Zn5HgS3Te3 in P3m1, no. 156, constrained to the Cd5HgS3Te3 lattice by r2SCAN → ⟨d_NN⟩ 2.618 Å, avg. NN distance at the Zn site (4 neighbors) 2.697 Å
cubic barium stannate in Pm-3m, no. 221, -1% axial strain in the [001] direction by r2SCAN → D_calc 7.176 g/cm3, ⟨d_NN⟩ 2.231 Å, shortest O–neighbor distance in the first coordination shell 2.047 Å, maximum first-shell O–neighbour separation r_max 2.073 Å, average strain perpendicular to the loading direction 0.241 % [expt.: unstrained BaSnO3 (cubic, Pm-3m): density = 7.23 g/cm³ (calculated from lattice constant)]
FeScO3 in R32, no. 155 by PBEsol → B_0 188 GPa
GaAlAs2 in Cm, no. 8, -0.8% axial strain in the [100] direction by MACE-MPA-0+D3(BJ) (machine-learned potential) → elastic strain energy 0.537 meV/atom, σ_uniaxial (tensile > 0) -0.942 GPa
CdZn3O4 in P3m1 by LDA → lowest zone-center optical phonon frequency (negative if imaginary) 44.02 cm⁻¹
tantalum diboride in P6_3/mmc, no. 194 by PBE → D_calc 11.40 g/cm3, ⟨d_NN⟩ 1.961 Å, a 3.050 Å, unit-cell parameter c 14.65 Å, avg. NN distance at the Ta site (10 neighbors) 2.421 Å [expt.: TaB2 (P6/mmm): density = 12.54 g/cm³]
HgMg3S4 in P3m1, no. 156 by SevenNet-0 (machine-learned potential) (remark: without LO-TO splitting) → highest Γ-point phonon frequency 341 cm⁻¹
SnGeSb4Te8, atomically thin sheet, strained +4% along both in-plane axes by PBE → E_vac − E_CBM 4.7 eV
TmFe4P2 in P42/mnm by PBE → cell volume per atom 13 Å³/atom
Ge2SeTe in Cm, no. 8, under biaxial strain of -1% in the (010) plane by SevenNet-l3i5 (machine-learned potential) → cell volume per atom 26 Å³/atom
InGaAlN3 in P3m1, -2.4% uniaxial strain along [0001] by PBEsol → average strain perpendicular to the loading direction 0.574 %
Hf2Ti3VN6 in Cm, no. 8, +0.5% axial strain in the [001] direction by PET-OMAD-S (machine-learned potential) → cell volume per atom 10 Å³/atom
rutile TiO2 in P42/mnm, +2% uniaxial strain along [001] by PBEsol (remark: without LO-TO splitting) → highest Γ-point phonon frequency 791 cm⁻¹ [expt.: unstrained TiO2 (rutile, P42/mnm): highest zone-centre phonon = 826 cm⁻¹ (Raman-active B2g mode)]
TiHf2CN2 in P-3m1, no. 164 by r2SCAN+rVV10 (remark: doubtful: it includes the strain energy of another functional's geometry) → E_form -1.8 eV per atom
CrMo3O12 in Pm, no. 6 by HSE03 → calculated E_g (direct) 2.373 eV
nickel monoaluminide in R-3m, no. 166 by r2SCAN (remark: doubtful: it includes the strain energy of another functional's geometry) → energy relative to the Amm2 phase 59.98 meV/atom
WPb2 in P6_222, no. 180 by TPSS (remark: doubtful) → density of states at the Fermi level 0.636 states/eV per atom
Sn4Si4C5Ge3 in P3m1, no. 156, at 1.5 GPa by rev-vdW-DF2 → DOS within ~0.4 eV of E_F 0.156 states/eV per atom
SnGe2O6 in C2/c, +1% biaxial strain in the (001) plane by PET-MAD-S 1.6 (machine-learned potential) → elastic strain energy 1.502 meV/atom, average in-plane stress (σ_xx + σ_yy)/2 (tensile > 0) 1.751 GPa
Cs2CuSbBr6 in P4/mmm, no. 123 by PET-OMAD-S (machine-learned potential) (remark: without LO-TO splitting) → highest Γ-point phonon frequency 150 cm⁻¹
lead zirconate in Amm2, no. 38 by r2SCAN → energy relative to the Pm-3m phase -47.72 meV/atom
AgHgClBr in P3m1, no. 156 by PET-OMat-S (machine-learned potential) → cell volume per atom 33 Å³/atom
Zn3GaAlO6 in R3m, +1.5% uniaxial strain along [0001] by PBE → m_e* 0.23 mₑ
molybdenum trioxide-II by rev-vdW-DF2 → a 3.902 Å, cell length b 3.703 Å, unit-cell parameter c 7.264 Å, D_calc 4.682 g/cm3, ⟨d_NN⟩ 1.770 Å, angle β between the conventional lattice vectors a and c 103.4 degrees [expt.: a = 3.954, b = 3.687, c = 7.095 Å (on the paper's own axes); MoO3 (Pnma): density = 4.7 g/cm³ (given as relative density)]
wurtzite aluminum nitride, -2.25% axial strain in the [11-20] direction by PET-OMat-S (machine-learned potential) → cell volume per atom 10 Å³/atom [expt.: unstrained AlN (P63mc): volume = 10.43 Å³/atom (diffraction)]
TiHfO4 in Pnc2, no. 30, constrained to the SnHfO4 lattice by PBEsol → lowest zone-center optical phonon frequency (negative if imaginary) 92.10 cm⁻¹, average ε_∞ 5.828, direction-averaged n(0) 2.414 [expt.: TiHfO4 (orthorhombic, Pbcn): refractive index = 2.2 (film, at 550 nm, annealed, XPS Hf:Ti 0.38:0.62)]
Ta4MoWCo2 in P4/mmm, no. 123, +2.25% biaxial strain parallel to (110), zero out-of-plane strain by CHGNet 0.3.0 (machine-learned potential) → elastic strain energy 19.18 meV/atom, average in-plane stress (σ_xx + σ_yy)/2 (tensile > 0) 8.150 GPa
Ca2Br3I in P-6m2, no. 187 by SevenNet-0 (machine-learned potential) → E_form -2.0 eV per atom
BaSrAs4O12 in P2/m, no. 10 by PBE → calculated E_g (direct) 3.238 eV
FePt2Cu in Pmmm, no. 47, +2% axial strain along [010] at fixed cross-section by EAM (force field) → elastic strain energy 4.095 meV/atom, σ_uniaxial (tensile > 0) 5.112 GPa
CoGe in Pnma by PBEsol → E_form -0.3 eV per atom
K6ZnS4 in P6_3mc, no. 186, +0.75% axial strain in the [11-20] direction by PBE (remark: doubtful) → reciprocal of the direction-averaged inverse hole effective mass 1.359 mₑ